Al<sub>2</sub>RhRu (Fm-3m, No. 225) / MACE-MPA-0 (machine-learned potential) / K<sub>0</sub>: 212 GPa
ordered AlP<sub>0.25</sub>As<sub>0.75</sub> (Amm2, No. 38) / DFT-PBEsol / cell volume per atom: 22.3 A^3/atom
Mg2CuGe (F-43m) / PET-OMat-S (machine-learned potential) / lowest zone-center optical phonon frequency (negative if imaginary): 47.24 cm^-1
Ru2IrNi (Pmm2) / DFT-PBE / cell volume per atom: 13.4 A^3/atom
MoO<sub>9</sub>Se<sub>2</sub> (Cmmm, No. 65) / PET-OMAD-S (machine-learned potential) / cell volume per atom: 13.0 A^3/atom
GeSi3O8 (P312) / PBE+D3 (remark: doubtful: it includes the strain energy of another functional's geometry) / relative energy vs. P3 ordering: -1.496 meV atom⁻¹
ZrSSe (P3m1), +2.4% uniaxial strain along [11-20] / GW (G0W0@PBE) / theoretical energy gap: 1.04 eV [measured: unstrained ZrSSe (alloy, P-3m1): band gap 1.32 eV (optical absorption)]
ordered Cs1.5Rb0.5PtCl6 (P-4m2) / DFT-PBE / cell volume per atom: 32.2 A^3/atom
Fe<sub>6</sub>Ge<sub>6</sub>Zr (P6/mmm, No. 191), -2.4% biaxial strain in the (11-20) plane / DFT-PBEsol / cell volume per atom: 12.7 A^3/atom [measured: unstrained Fe6Ge6Zr (P6/mmm): volume 13.59 Å³/atom (diffraction)]
F<sub>9</sub>Lu<sub>2</sub>Y (P-3m1, No. 164), +3% uniaxial strain along [11-20] / DFT-PBEsol / E(ε) − E(0): 4.176 meV atom⁻¹ / σ (uniaxial, tension positive): 3.752 GPa
SnSi6Ge7 (R3) / GFN1-xTB (tight binding) / K<sub>0</sub>: 76 GPa
ordered Cd<sub>0.5</sub>Hg<sub>0.5</sub>S (P3m1, No. 156), P3m1 order with 33% unlike pairs / DFT-PBEsol / cell volume per atom: 25.1 A^3/atom